Benchmark for Bi6Cu3S10I (Pnma)

Volume. Calculations give 23.13 Å³/atom with DFT (PBEsol), 22.69 Å³/atom with revPBE+D3, 24.2 Å³/atom with r2SCAN meta-GGA, 24.15 Å³/atom with r2SCANh, 24.37 Å³/atom with optB88-vdW, 24.68 Å³/atom with DFT (PBE), 23.48 Å³/atom with AM05, 24.05 Å³/atom with SCAN, 23.76 Å³/atom with vdW-DF3-opt2, 24.25 Å³/atom with HSE06 hybrid DFT, 25.63 Å³/atom with revPBE, 24.24 Å³/atom with PBE0, 22.47 Å³/atom with DFT-LDA and 23.23 Å³/atom with HSEsol. In the lab it is 23.98 Å³/atom (296 K, diffraction).